{"formula": "M'-YTaO4", "sg": "P2/c", "case": "(010) surface, 16.3 Å film", "xc": "AM05", "conduction band minimum below the vacuum level [eV]": 3.33}
{"formula": "β-Si₃N₄", "case": "neutral nitrogen vacancy defect (Vac_N) (site 2 of 2), N-rich limit, 28-atom supercell", "xc": "DFT-PBE", "remark": "doubtful", "defect formation enthalpy ΔH_f [eV]": 5.56}
{"formula": "HfZrSi2", "sg": "P21/m", "case": "(010) surface, 5.7 Å film", "xc": "DFT-PBE", "mean nearest-neighbour distance [Å]": 2.547, "film thickness t from the outermost nuclear positions [Å]": 3.993, "minimum interatomic distance [Å]": 2.419}
{"formula": "AgCuS", "sg": "Cmcm", "case": "(100)-oriented surface, slab thickness = 7.8 Å", "xc": "revPBE+D3(BJ)", "remark": "doubtful: it includes the strain energy of another functional's geometry", "γ_surf [J m⁻²]": 0.77}
{"formula": "BiSbTe₃", "sg": "P2/m", "case": "2D form, 1-layer slab", "xc": "DFT (LDA)", "remark": "doubtful: it includes the strain energy of another functional's geometry", "cleavage energy [J m⁻²]": 0.39}
{"formula": "W₄S₃O₅", "sg": "Cm", "xc": "HSEsol", "calculated band gap [eV]": 1.64}
{"formula": "marcasite-type FeP₂", "sg": "Pnnm", "case": "(010)-oriented surface, slab thickness = 8.5 Å", "xc": "DFT-PBE", "remark": "doubtful", "work function φ [eV]": 5.20}
{"formula": "B31 NiSi", "xc": "optB88-vdW", "DOS within ~0.2 eV of E_F [states/eV per atom]": 0.255}
{"formula": "W", "case": "(110)-oriented surface, slab thickness = 13.4 Å", "xc": "DFT-PBE", "remark": "doubtful: it includes the strain energy of another functional's geometry", "γ_surf [J m⁻²]": 3.22, "experiment": "W (Im-3m): mean surface energy = 2.9 J/m² (crystal-vapour)"}
{"formula": "3C-SiC", "sg": "F-43m", "case": "(110) surface, 6.2 Å film, hydrogen-capped", "xc": "PET-MAD-S 1.6+D3(BJ) (machine-learned potential)", "excess energy per unit surface area vs. the bulk and free H₂ molecules [J m⁻²]": 0.270}
{"formula": "ZnSe", "sg": "Imm2", "case": "phosphorus at the selenium position (P_Se), biaxial ε_∥ = -0.75% on (110), doping level 1/16", "xc": "PET-MAD-S 1.6 (machine-learned potential)", "substitution energy [eV]": 1.63}
{"formula": "Mg2ZnO3", "sg": "Immm", "case": "(010) surface, 8.6 Å film", "xc": "WC", "remark": "doubtful: it includes the strain energy of another functional's geometry", "γ_surf [J m⁻²]": 1.11}
{"formula": "In₄AlAsP₃Sb", "sg": "P1", "xc": "PBEsol+D3", "formation energy [eV per atom]": -0.23}
{"formula": "FeNi₃B₂", "sg": "Fmm2", "xc": "DFT-PBE", "formation energy [eV per atom]": -0.25}
{"formula": "BiNbTe₃Se", "sg": "Pmn2₁", "xc": "SCAN", "DOS within ~0.4 eV of E_F [states/eV per atom]": 0.451}
{"formula": "alpha-GeTe", "sg": "R3m", "case": "neutral germanium-on-tellurium antisite (Ge_Te), 32 atoms/cell", "xc": "DFT-PBEsol", "maximum spin magnetic moment on a single atom [μB]": 0.004}
{"formula": "TaNbGa6", "sg": "C2/m", "case": "(010) surface, 3.8 Å film", "xc": "DFT-PBE", "mean nearest-neighbour distance [Å]": 2.589, "film thickness t from the outermost nuclear positions [Å]": 2.770, "minimum interatomic distance [Å]": 2.560}
{"formula": "InGaZnO₄", "sg": "R3m", "case": "neutral oxygen vacancy defect (Vac_O) (next to 1 Ga and 3 Zn), 28 atoms/cell", "xc": "DFT-PBEsol", "mean outward relaxation of the nearest neighbours around the defect [Å]": -0.111, "maximum displacement of a host atom from its unrelaxed position [Å]": 0.205}
{"formula": "Cs₂CdS₂O₆", "sg": "R3̄m", "xc": "DFT-PBEsol", "electron effective mass [m0]": 0.57}
{"formula": "ZnSiN₂", "sg": "R3̄m", "case": "(112̄0)-oriented surface, slab thickness = 5.7 Å", "xc": "DFT-PBE", "γ_surf [J m⁻²]": 1.24}
{"formula": "ordered W₀.₅Mo₀.₅O₃", "sg": "P4cc", "case": "neutral tungsten-on-molybdenum antisite (W_Mo), 32 atoms/cell", "xc": "DFT-PBEsol", "remark": "doubtful: the cell's symmetry or starting geometry may have kept it from a lower structure", "mean outward relaxation of the nearest neighbours around the defect [Å]": 0.010, "maximum displacement of a host atom from its unrelaxed position [Å]": 0.016}
{"formula": "In₂CTe", "sg": "R3m", "case": "neutral carbon vacancy defect (Vac_C), 28 atoms/cell", "xc": "PBE+D3", "calculated electronic gap between occupied and empty levels [eV]": 0.000}
{"formula": "MoSSe", "sg": "Pnma", "case": "neutral molybdenum vacancy defect (Vac_Mo), vs. pure elements, 24 atoms/cell", "xc": "PET-OMAD-S+D3(BJ) (machine-learned potential)", "defect formation enthalpy ΔH_f [eV]": 5.61}
{"formula": "GaVTe₄", "sg": "P2/m", "case": "neutral tellurium vacancy defect (Va_Te) (next to 2 Ga and 1 V), 24 atoms/cell", "xc": "DFT-r2SCAN", "DOS within ~0.4 eV of E_F [states/eV per atom]": 0.405, "spin polarization around the Fermi energy [%]": -4.22, "total spin moment per cell [μB]": 0.109, "maximum spin magnetic moment on a single atom [μB]": 1.703}
{"formula": "Ta₂W₃", "sg": "Fmmm", "xc": "DFT-PBE", "remark": "doubtful: it includes the strain energy of another functional's geometry", "formation energy [eV per atom]": -0.03}
{"formula": "MoAs₂", "sg": "C2/m", "case": "(100)-oriented surface, slab thickness = 11.8 Å", "xc": "DFT-PBEsol", "DOS within ~0.2 eV of E_F [states/eV per atom]": 0.586}
{"formula": "Sc4S3Se3", "case": "neutral Se-on-S antisite (6-fold site) in a sheet, 20-atom cell, from the pure elements", "xc": "WC", "remark": "doubtful: it includes the strain energy of another functional's geometry", "defect formation enthalpy ΔH_f [eV]": 0.39}
{"formula": "Sb₂SeTe₂", "sg": "R3m", "xc": "DFT (LDA)", "calculated E_g (direct) [eV]": 0.171, "experiment": "Sb2SeTe2 (alloy, R-3m): band gap = 0.38 eV (4.2 K, infrared transmission)"}
{"formula": "MnCoBi4", "sg": "P2/m", "xc": "DFT-PBE", "average nearest-neighbor distance around Bi (CN = 4) [Å]": 2.831}
{"formula": "ordered Si₀.₅Ge₀.₅", "sg": "P3m1", "case": "neutral germanium vacancy defect (Vac_Ge) (next to 4 Ge), Ge-rich limit, 24-atom supercell", "xc": "DFT-PBEsol", "remark": "doubtful: it includes the strain energy of another functional's geometry", "defect formation enthalpy ΔH_f [eV]": 2.58}
{"formula": "CrMn₂O₆", "sg": "Cmce", "case": "2D form, 1-layer slab", "xc": "PBE+D3(BJ)", "mean nearest-neighbour distance [Å]": 1.915, "out-of-plane distance between the outermost atoms [Å]": 1.912, "lattice parameter a [Å]": 4.990}
{"formula": "CaCdBi₄O₁₂", "sg": "Pm", "xc": "DFT-r2SCAN", "remark": "doubtful: the cell and its end members may not have kept one structure", "energy of mixing ΔE_mix (reference states: CaBi₂O₆ and CdBi₂O₆, both in space group Pmn21) [meV atom⁻¹]": -0.034}